formula; space group; system; experiment; theory; remark; result
Ti₄Zn; I4/mmm, no. 139; -; -; optB86b-vdW; doubtful: it includes the strain energy of another functional's geometry; enthalpy of formation -0.07 eV/atom
Sr2GeO4; P21/m; at 6 GPa; -; r2SCAN meta-GGA; -; "maximum distance from O to its first-shell neighbors 1.763 Å; dilatation ΔV/V -8.369 %"
FeV; Pm-3m; -3% biaxial strain in the (001) plane; unstrained FeV (Pm-3m): saturation moment per atom 0.41 μB (saturation magnetisation); r2SCAN meta-GGA; doubtful; magnetization M 0.41 μB/atom
Fr2AgGaF6; Fm-3m; -; -; r2SCAN meta-GGA; -; volume 17.6 Å3/atom
o-hafnium dioxide; Pca2₁, no. 29; -3% uniaxial strain along [001]; -; PET-MAD-S 1.6 (machine-learned potential); -; "energy difference ΔE with respect to the unstrained lattice 11.69 meV atom⁻¹; uniaxial tensile stress (negative in compression) -10.83 GPa"
ZnSeF; C2, no. 5; +2.4% biaxial strain in the (001) plane, other dimensions held; -; MACE-MPA-0+D3(BJ) (machine-learned potential); without LO-TO splitting; maximum zone-center phonon frequency (no LO-TO splitting) 429 1/cm
coesite (silicon(IV) oxide); -; -; "refractive index 1.595 (coesite, at 589 nm, mean index, natural mineral); SiO2 (α-quartz, P3121): exciton binding energy 0.6 eV (single crystal, approximate, absorption edge minus first exciton peak)"; HSE06+BSE; -; "binding energy of the first direct exciton 1.016 eV; real part of the complex refractive index at 589 nm with excitonic effects 1.646"
Hg4MgZnSeTe5; Cm; -; -; HISS; -; volume 32.2 Å3/atom
MgHfGa2; P4/mmm; -; -; r2SCAN meta-GGA; -; "basal-plane resistivity scaling figure of merit (ρ_0λ) 13.95 10⁻¹⁶ Ω m²; out-of-plane (c-axis) ρλ product 13.09 10⁻¹⁶ Ω m²"
TaPd₂; Immm, no. 71; +1.2% biaxial strain in the (001) plane; -; r2SCAN meta-GGA; -; "maximum distance from Ta to its first-shell neighbors 2.908 Å; lattice strain Δd/d_0 of the (001) planes -1.012 %"
tantalum(IV) selenide; R3̄m, no. 166; +3.38% shear strain between [1-100] and [11-20]; -; r²SCAN+D3(BJ); -; lowest optical phonon frequency at Γ (imaginary shown as negative) 149.5 1/cm
In₃B₂As₅; Imm2, no. 44; -; -; HSEsol; -; electron effective mass m* 0.09 m0
fluorite-type CrO2; Fm-3m; -; -; WC; -; largest local magnetic moment (spin contribution) 2.049 μ_B
CoNi₅; P4/mmm, no. 123; +1.6% uniaxial strain along [110], other dimensions held; -; r2SCAN meta-GGA; -; "mean nearest-neighbor separation 2.463 Å; minimum first-shell distance around Ni 2.454 Å; maximum distance from Ni to its first-shell neighbors 2.494 Å"
La₅PdSn₂; I4/mmm, no. 139; -; -; DFT (PBEsol); -; volume 28.0 Å3/atom
SrMgIn₂Al; I4̄m2, no. 119; -; -; r2SCAN meta-GGA; -; theoretical bandgap 0.00 eV
MgCd₅; P6̄2m, no. 189; -; -; HSEsol; -; DOS within ~0.2 eV of E_F 0.229 states/eV per atom
Cd₂MnCl₆; P3̄1m, no. 162; -; -; rVV10; -; "G_H 11.09 GPa; Hill-averaged Young's modulus 28.99 GPa; elastic constant C11 59.58 GPa; elastic constant C12 24.36 GPa; elastic constant C13 13.41 GPa; elastic constant C33 26.89 GPa"
TiPt₄Al; Cmmm, no. 65; -; -; EAM (force field); doubtful: it relaxed to a cell whose proportions differ from the given one's by over 8%; bulk elastic modulus 197 GPa
MgHfN₂; I4₁/amd, no. 141; +3.6% uniaxial strain along [100], other dimensions held; -; r2SCAN meta-GGA; -; "energy difference ΔE with respect to the unstrained lattice 17.32 meV atom⁻¹; uniaxial tensile stress (negative in compression) 13.27 GPa"
La3Fe2RuCo6; C2/m; -; -; SevenNet-0 (machine-learned potential); -; "polycrystalline transverse sound velocity 1.879 km/s; elastic-constant Debye temperature T_D 240.8 K"
MnNiP₄; P2/m, no. 10; -; -; RPA@PBEsol; doubtful: it includes the strain energy of another functional's geometry; enthalpy of formation -0.45 eV/atom
SnHfGe₂; P3m1, no. 156; -; -; DFT (PBEsol); -; enthalpy of formation 0.26 eV/atom
Mo₂WAl; P4/mmm, no. 123; on the lattice of Ti2WAl; -; MS-PBEl; -; "DOS within ~0.2 eV of E_F 1.260 states/eV per atom; average band velocity magnitude at E_F 2.536 10⁵ m/s"